compound  space group  system  method  remark  result  lab value
cubic Ba8Sr8Ca7MgMo8O48  F-43m  -  HSE06  -  calculated bandgap energy 3.41 eV  -
tetragonal Ag4O3  I4_1/amd  -  r²SCAN  -  volume per atom 16.1 Å^3/atom  -
monoclinic C4O8N8Cl4  P2_1/c  -  r2SCAN+rVV10  -  formation energy 0.08 eV/atom  -
monoclinic Nd5Ir2  C2/c  -  r²SCAN  -  volume per atom 28.9 Å^3/atom  -
triclinic La5C2I9  P-1  -  HSE06  -  calculated smallest valence-to-conduction band separation at the same k-point 2.00 eV; bandgap calculated with spin–orbit coupling (SOC) 1.99 eV  -
hexagonal La3MgBi5  P6_3/mcm  -  r²SCAN  -  density 8.90 g/cm3; formation energy ΔE_cp relative to the most competing phases 65 meV per atom; crystal binding energy relative to isolated atoms 3.64 eV/atom; electronic DOS g(E_F) 0.59 per eV per atom  -
Y3GaS6  Cmc21  -  r²SCAN  -  modulus of rigidity 33 GPa; elastic modulus (E) 85 GPa  -
monoclinic lithium tetrabromopalladate(11-1) slab  C2/m  -  r2SCAN+rVV10  -  surface energy 0.24 J/m²  -
tetragonal TiW7(101) slab  P4/mmm  -  r²SCAN  -  surface energy 3.74 J/m²  -
SrBi2  P21/m  (10-2) surface  r2SCAN+rVV10  -  WF 3.41 eV  -
rhombohedral ZnMnF6  R-3  -  HSE06 (on a learned potential's structures, which DFT didn't relax again where its forces were small, with any size correction from that potential's own relaxations, and in HSE06's lattice)  -  HSE06 migration energy for vacancy-mediated F diffusion along the most favorable pathway 0.932 eV  -
Nd2Zr2O7  Fd-3m  -  G0W0 from r2SCAN  4f levels left out  calculated G₀W₀ gap 5.58 eV  -
GdAg3Br6  C2  (11-1) surface  r2SCAN+rVV10  -  surface energy 0.26 J/m²  -
cubic aluminium antimonide  -  -  r²SCAN  -  high-frequency dielectric constant ε_∞ (r2SCAN) 10.21  electronic permittivity 10.24 (zincblende, from refractive index)
triclinic PtGa15Sn8O32  P1  -  r²SCAN  -  density 5.38 g/cm3; formation energy ΔE_cp relative to the most competing phases 179 meV per atom; crystal binding energy relative to isolated atoms 4.67 eV/atom  -
Cu3PS4  Pmn21  neutral Cu vacancy, Cu-rich  r²SCAN  -  formation energy 0.37 eV  -
orthorhombic Cu3GeSe4  Pmn2_1  -  r²SCAN  -  volume per atom 21.1 Å^3/atom  -
orthorhombic VRe2O9  Cmc2_1  -  r2SCAN+rVV10  -  K_0 37 GPa  -
Na2ZnSe2  Ibam  -  a fit to the RPA's screening (on r2SCAN's bands)  -  screening wavenumber 1.13 Å⁻¹  -
rhombohedral Ru5Ir4(0001) slab  R-3m  -  r²SCAN  -  surface energy 2.22 J/m²  -
Bi31CrO32Se16  Cmm2  -  HSE06  -  calculated bandgap energy 1.16 eV  -
tetragonal Tl2HgSnTe4  I-42m  neutral Sn monovacancy  r2SCAN+rVV10  -  net moment change per monovacancy (ΔM_vac) 0.00 μ_B  -
La3Pd2Cu9  Immm  -  r²SCAN  -  magnetization M 0.00 μB/atom  -
triclinic FeC3O3S  P-1  -  r2SCAN+rVV10  -  volume per atom 15.9 Å^3/atom  volume 17.12 Å³/atom (180 K, diffraction)
orthorhombic ThFe2Co3(110) slab  Cmmm  -  r²SCAN  -  energy of oxygen adsorption with the regularized-restored SCAN (r²SCAN) functional -2.923 eV  -
orthorhombic SrMg2Ag  Cmcm  -  r²SCAN  -  density 3.74 g/cm3; formation energy ΔE_cp relative to the most competing phases -5 meV per atom; electronic DOS g(E_F) 0.52 per eV per atom  -
LuFeC2  Amm2  -  r²SCAN  the magnetic order is undecided  maximum magnetic moment on an individual atom 1.68 μ_B; volume magnetization μ_0M 0.43 T; abs(P(E_F)) 54 %; energetic preference for ferromagnetism over the lowest-lying alternative ordering 4 meV per magnetic atom  -
triclinic Tl2SiSe3  P-1  neutral Se monovacancy  r2SCAN+rVV10  -  net moment change per monovacancy (ΔM_vac) 0.00 μ_B  -
rhombohedral strontium orthovanadate(01-15) slab  R-3m  -  RPBE  -  ΔE_H (RPBE) 0.60 eV  -
monoclinic CdC4N2H14Cl4  P2_1/c  -  r2SCAN+D4  -  formation energy -0.53 eV/atom  -
monoclinic Ti2Nb5Mo4  C2/m  -  r²SCAN  -  root mean square Fermi velocity 4.11 10⁵ m/s; a-axis plasma frequency 4.63 eV; plasma frequency ω_p along b 6.34 eV; intraband plasma frequency for c-axis polarisation 4.92 eV  -
orthorhombic Ca2Rh3Al5  Ibam  -  r²SCAN  -  formation energy -0.74 eV/atom  -